Q: What does MACE-MPA-0 (machine-learned potential) give for Ni<sub>4</sub>PtMn<sub>2</sub>Fe (P4mm)?
A: The volume is 12.1 Å³ per atom.

Task: estimate the SevenNet-0 (machine-learned potential) result for PtCoFe<sub>2</sub>B<sub>2</sub> (Cm).
Answer: lowest optical-branch frequency at the BZ center (negative for an imaginary mode) 90.29 cm^-1

Task: estimate the PBE+D3(BJ) result for CuSe (P4/nmm) (-2.25% uniaxial strain along [100]).
Answer: lattice parameter c 5.277 angstrom, ρ<sub>calc</sub> 6.621 g/cm3, average nearest-neighbor distance 2.425 angstrom, minimum first-shell distance around Se 2.425 angstrom, distance from Se to its farthest first-shell neighbor 2.425 angstrom and mean transverse normal strain 0.752 %
Experimentally, unstrained CuSe (P63/mmc) has a density of 5.99 g/cm³ (298 K).

Task: estimate the rVV10 result for NiCu<sub>2</sub>Se<sub>3</sub> (P-6m2).
Answer: net spin moment 0.10 Bohr magnetons per atom

Q: What does DFT (PBE) give for ScYO<sub>3</sub> (P2/m)?
A: The hole eff. mass (directional harmonic avg.) is 0.907 m_e.

Task: estimate the MACE-MPA-0 (machine-learned potential) result for Zn<sub>4</sub>SSe<sub>2</sub>Te (Pmm2).
Answer: incompressibility 53 GPa

Task: estimate the r2SCAN meta-GGA result for TiPbSr<sub>2</sub>O<sub>6</sub> (P4/mmm).
Answer: theoretical lowest direct bandgap 1.468 eV

Task: estimate the WC result for orthorhombic OsB2 (Pmmn).
Answer: theoretical bandgap energy 0.00 eV
In the lab, OsB2 (Pmmn) shows a band gap of 0 eV (orthorhombic, metallic, no gap).

Task: estimate the revPBE+U result for SrTiO3 (P4mm) (remark: without LO-TO splitting).
Answer: highest Γ-point phonon frequency 512 cm^-1
When SrTiO3 (cubic perovskite, Pm-3m) is measured, the highest zone-centre phonon is 546 cm⁻¹ (earlier experimental reports).

Task: estimate the DFT (PBEsol) result for SnSi<sub>2</sub>CGe<sub>2</sub> (I-4m2) (ε<sub>biax</sub> = -1.6% in the (001) plane) (remark: doubtful).
Answer: D(E) averaged from about 0.2 eV below to about 0.2 eV above E<sub>F</sub> 0.310 states/eV per atom and elastic strain energy 2.762 meV per atom

Q: What does rev-vdW-DF2 give for GeSb<sub>2</sub>S<sub>2</sub>Te<sub>2</sub> (R3m) (at p = 2 GPa)?
A: The lattice parameter a is 4.023 angstrom, the lattice parameter c is 37.62 angstrom, the ρ<sub>calc</sub> is 6.003 g/cm3, the average nearest-neighbor distance is 2.794 angstrom, the minimum first-shell distance around S is 2.576 angstrom and the distance from S to its farthest first-shell neighbor is 2.685 angstrom.

Q: What does r2SCAN meta-GGA give for Ca2SnZrO6 (Fm-3m)?
A: The theoretical lowest direct bandgap is 4.547 eV.

Task: estimate the PET-OMat-S (machine-learned potential) result for In<sub>2</sub>Pd<sub>3</sub>Co<sub>3</sub>Sb<sub>2</sub> (Pmm2).
Answer: lowest optical-branch frequency at the BZ center (negative for an imaginary mode) 34.61 cm^-1

Q: What does DFT (PBE) give for WC-type NbN?
A: The incompressibility is 314 GPa.
In experiments on NbN (hexagonal epsilon-NbN, P63/mmc), the bulk modulus is 373.3 GPa (ceramic, 300 K, ultrasonic interferometry).

Task: estimate the DFT (PBEsol) result for Ni<sub>3</sub>Ru<sub>3</sub>Fe<sub>2</sub> (Pmmm).
Answer: D(E) averaged from about 0.2 eV below to about 0.2 eV above E<sub>F</sub> 1.094 states/eV per atom, spin polarization near E<sub>F</sub> 2.30 % and maximum atom-resolved spin moment 2.360 Bohr magnetons

Task: estimate the HSE06@PBE result for Ge3N4 (Fd-3m) (on the lattice of Si3N4).
Answer: theoretical lowest direct bandgap 4.189 eV

Q: What does DFT-LDA give for ScB3N4 (Pmm2) (remark: doubtful: so small a gap may close between the k-points)?
A: The theoretical bandgap energy is 0.08 eV.

Task: estimate the DFT-LDA result for AlGaN<sub>2</sub> (P3m1).
Answer: conduction-band effective mass 0.27 m_e

Task: estimate the DFT-LDA result for WTiO<sub>5</sub> (Pmm2) (uniaxial [010] strain of +1.6%) (remark: doubtful: the gap is so narrow that the bands may be crossed or inverted).
Answer: theoretical lowest direct bandgap 0.427 eV

Task: estimate the DFT-LDA result for SnSi2Ge3 (Imm2) (-3% uniaxial strain along [010]) (remark: without LO-TO splitting).
Answer: highest Γ-point phonon frequency 416 cm^-1

Task: estimate the MS2 result for Zn<sub>4</sub>S<sub>3</sub>Se (P3m1).
Answer: theoretical lowest direct bandgap 2.006 eV

Task: estimate the DFT (PBE) result for Mg<sub>2</sub>AsCl (R3m) (at p = 2 GPa).
Answer: lowest optical-branch frequency at the BZ center (negative for an imaginary mode) 60.32 cm^-1

Q: What does PBE0@PBE give for LuYSi<sub>2</sub>O<sub>7</sub> (C2)?
A: The theoretical bandgap energy is 7.41 eV.

Task: estimate the r2SCAN+rVV10 result for Al<sub>4</sub>C<sub>2</sub>Sn (R3m).
Answer: D(E) averaged from about 0.2 eV below to about 0.2 eV above E<sub>F</sub> 0.224 states/eV per atom